DFT results

formula  symmetry  system  theory  remark  result  experiment
rhombohedral In<sub>2</sub>Sc<sub>2</sub>Y<sub>3</sub>N<sub>7</sub>  R3m  point defect H<sub>i</sub><sup>×</sup>, 42-atom simulation cell  TM  -  calculated widest gap near the Fermi level 0.915 eV; calculated gap between filled and empty levels 0.000 eV  -
Mg4AlNbO8  F-43m  neutral Nb vacancy, 56-atom cell  r2SCAN meta-GGA  -  calculated widest gap near the Fermi level 2.821 eV; calculated gap between filled and empty levels 0.000 eV  -
orthorhombic ordered MgS<sub>0.25</sub>Te<sub>0.75</sub>  Pmm2  -  DD-RSH-CAM  -  calculated widest gap near the Fermi level 3.144 eV; calculated gap between filled and empty levels 3.144 eV  -
orthorhombic Zn<sub>5</sub>Mg<sub>2</sub>Te<sub>7</sub>  Imm2  point defect V<sub>Mg</sub><sup>×</sup>, 28-atom simulation cell  HSE06 hybrid DFT  doubtful: the moment doesn't fit the electron count, so bands are partly filled on this k-mesh  calculated widest gap near the Fermi level 1.730 eV; calculated gap between filled and empty levels 0.000 eV; net spin moment of the cell 0.999 μB; largest spin moment on one atom 0.232 μB  -
tetragonal ordered AlAs<sub>0.2</sub>Sb<sub>0.8</sub>  I-4  point defect H<sub>i</sub><sup>×</sup>, 40-atom simulation cell  MGGAC  -  calculated widest gap near the Fermi level 1.129 eV; calculated gap between filled and empty levels 0.564 eV  -
CTGS (Ca<sub>3</sub>Ga<sub>3</sub>Si<sub>2</sub>TaO<sub>14</sub>)  -  point defect Se<sub>O</sub> (next to 1 Ga and 1 Ta), 1 out of 28  DD-r2SCANH  -  calculated widest gap near the Fermi level 5.691 eV; calculated gap between filled and empty levels 5.691 eV  -
monoclinic Sr<sub>2</sub>SiCN<sub>4</sub>  C2/m  point defect Sb<sub>Si</sub>, 1 out of 4  MS2  -  calculated widest gap near the Fermi level 0.949 eV; calculated gap between filled and empty levels 0.671 eV  -
orthorhombic ordered Hg<sub>0.5</sub>Zn<sub>0.5</sub>Te  Pmn2<sub>1</sub>  -  HSE06 hybrid DFT  -  calculated widest gap near the Fermi level 0.874 eV; calculated gap between filled and empty levels 0.874 eV  -
ZnPbTe<sub>2</sub>  -  nanosheet  r2SCAN meta-GGA  -  calculated widest gap near the Fermi level 1.643 eV; calculated gap between filled and empty levels 1.643 eV  -
wurtzite-derived Mg<sub>2</sub>PN<sub>3</sub>  -  point defect Sn<sub>P</sub>, 1 out of 12  HSE06 hybrid DFT  doubtful: the cell isn't fully relaxed  calculated widest gap near the Fermi level 4.681 eV; calculated gap between filled and empty levels 0.000 eV  undoped Mg2PN3 (Cmc21): optical gap = 5.0 eV (at an unstated temperature, by diffuse reflectance spectroscopy)
tetragonal ordered Mg<sub>0.25</sub>Cd<sub>0.25</sub>Hg<sub>0.5</sub>Se  I-42m  point defect Ga<sub>Cd</sub>, 1 out of 4  r2SCAN meta-GGA  -  calculated widest gap near the Fermi level 0.557 eV; calculated gap between filled and empty levels 0.000 eV  -
AgTe3I  Pmna  Sb substituting for Te (3-fold site), 1 in 24  DFT (PBEsol)  -  calculated widest gap near the Fermi level 0.478 eV; calculated gap between filled and empty levels 0.000 eV  -
Ta2W2O11  R-3m  Hf substituting for Ta, 1 in 4  HSE06+D3(BJ)  -  calculated widest gap near the Fermi level 3.837 eV; calculated gap between filled and empty levels 0.000 eV; net spin moment of the cell 1 μB; largest spin moment on one atom 0.319 μB  -
monoclinic Ge<sub>2</sub>N<sub>2</sub>O  Cm  point defect As<sub>Ge</sub>, 1 out of 12  DD-r2SCANH  doubtful  calculated widest gap near the Fermi level 2.753 eV  -
LiNbO3-type zinc metatitanate  R3c  point defect Pb<sub>Zn</sub>, 1 out of 8  r2SCAN meta-GGA  -  calculated widest gap near the Fermi level 2.217 eV; calculated gap between filled and empty levels 2.217 eV  undoped ZnTiO3 (R-3): band gap = 3.06 eV
monoclinic ScLiAs<sub>2</sub>O<sub>7</sub>  C2  point defect H<sub>i</sub><sup>×</sup>, 33-atom simulation cell  HSE06 hybrid DFT  -  calculated widest gap near the Fermi level 2.386 eV; calculated gap between filled and empty levels 1.897 eV; net spin moment of the cell 1 μB; largest spin moment on one atom 0.160 μB  -
hexagonal ordered In<sub>0.25</sub>Ga<sub>0.75</sub>Te  P6<sub>3</sub>mc  point defect Al<sub>Ga</sub> (site 3 of 3), 1 out of 18  vdW-DF-C09  -  calculated widest gap near the Fermi level 0.397 eV; calculated gap between filled and empty levels 0.397 eV  -
Sn3Ge3Si2  Pmm2  -  HSE12s  -  calculated widest gap near the Fermi level 0.233 eV; calculated gap between filled and empty levels 0.233 eV  -
monoclinic Ti<sub>2</sub>HfGeO<sub>8</sub>  Pm  point defect Ge<sub>i</sub><sup>×</sup>, 24-atom simulation cell  rSCAN  -  calculated widest gap near the Fermi level 1.895 eV; calculated gap between filled and empty levels 1.895 eV  -
tetragonal ordered Cd<sub>0.6</sub>Zn<sub>0.4</sub>S<sub>0.6</sub>Te<sub>0.4</sub>  I-4m2  point defect V<sub>Zn</sub><sup>×</sup>, 30-atom simulation cell  HSE06 hybrid DFT  -  calculated widest gap near the Fermi level 1.414 eV; calculated gap between filled and empty levels 0.000 eV  -
trigonal Mo<sub>2</sub>Ag<sub>6</sub>O<sub>7</sub>F<sub>3</sub>Cl  P3m1  point defect V<sub>O</sub><sup>×</sup> (site 1 of 3), 38-atom simulation cell  HSE06 hybrid DFT  -  calculated widest gap near the Fermi level 2.858 eV; calculated gap between filled and empty levels 2.858 eV  -
triclinic SnC<sub>2</sub>N<sub>2</sub>S<sub>2</sub>  P-1  point defect As<sub>S</sub> (site 1 of 2), 1 out of 8  HSE06 hybrid DFT  -  calculated widest gap near the Fermi level 1.580 eV; calculated gap between filled and empty levels 0.994 eV; net spin moment of the cell 1 μB; largest spin moment on one atom 0.359 μB  undoped SnC2N2S2 (P-1): optical gap = 3.37 eV (powder, diffuse reflectance)
H6AsNO4  I-42d  P substituting for N, 1 in 4  DFT (PBEsol)  doubtful: it relaxed to a cell whose proportions differ from the given one's by over 8%  calculated widest gap near the Fermi level 4.228 eV; calculated gap between filled and empty levels 4.228 eV  -
1T-SnSe2  P-3m1  -  HSE06+D3(BJ)  -  calculated widest gap near the Fermi level 1.322 eV; calculated gap between filled and empty levels 1.322 eV  band gap = 1.0 eV (1T layered hexagonal (trigonal), optical absorption)
orthorhombic Cs<sub>2</sub>S (caesium sulfide)  Pnma  point defect V<sub>Cs</sub><sup>×</sup> (4-fold site), 48-atom simulation cell  HSE06 hybrid DFT  -  calculated widest gap near the Fermi level 3.105 eV; calculated gap between filled and empty levels 0.000 eV  -
BaSr8As6  R-3  neutral Ba-on-Sr antisite (12-fold site), 30-atom cell  r2SCAN meta-GGA  -  calculated widest gap near the Fermi level 0.808 eV; calculated gap between filled and empty levels 0.808 eV  -
KAuS3  C2/c  Sr substituting for K, 1 in 6  HSE06 hybrid DFT  doubtful: a missing or small moment may come from starting with too little spin, or none  calculated widest gap near the Fermi level 1.503 eV; calculated gap between filled and empty levels 0.000 eV  -
orthorhombic Pb<sub>6</sub>SSe<sub>3</sub>Te<sub>2</sub>  Pmm2  point defect Bi<sub>Pb</sub> (site 1 of 6), 1 out of 24  r2SCAN-L  -  calculated widest gap near the Fermi level 0.600 eV; calculated gap between filled and empty levels 0.000 eV  -
HfSe<sub>2</sub> (hafnium diselenide)  -  point defect Te<sub>Se</sub> in a sheet, 1 out of 32  vdW-DF3-opt1  -  calculated widest gap near the Fermi level 0.641 eV; calculated gap between filled and empty levels 0.641 eV  -
stibnite Sb2S3  Pnma  Cu substituting for Sb (5-fold site), 1 in 16  HSE06 hybrid DFT  -  calculated widest gap near the Fermi level 0.838 eV; calculated gap between filled and empty levels 0.333 eV; net spin moment of the cell 2 μB; largest spin moment on one atom 0.519 μB  undoped Sb2S3 (Pnma): band gap = 1.7 eV (0 K)
Y3ScO6  #148  Na substituting for Sc (site 1 of 2), 1 in 4  DFT (PBEsol)  -  calculated widest gap near the Fermi level 4.437 eV; calculated gap between filled and empty levels 0.000 eV  -
monoclinic As<sub>2</sub>SSe<sub>2</sub>  C2/m  -  r2SCAN+D3(BJ)  -  calculated widest gap near the Fermi level 0.787 eV; calculated gap between filled and empty levels 0.787 eV  As2SSe2 (amorphous): optical gap = 1.62 eV (298 K, photon energy where absorption coefficient is about 8 cm-1, optical transmission)